Yb3Al5O12 garnet: theory against experiment

Density: calculated: r2SCAN meta-GGA 6.64 g/cm³; HSE06 hybrid DFT 6.64 g/cm³; HSE06+D3 6.8 g/cm³ | lab: 6.62 g/cm³ (garnet)
Volume: calculated: HSE06+D3 10.33 Å³/atom; HSE06 hybrid DFT 10.57 Å³/atom; r2SCAN meta-GGA 10.57 Å³/atom | lab: 10.61 Å³/atom (293 K, diffraction)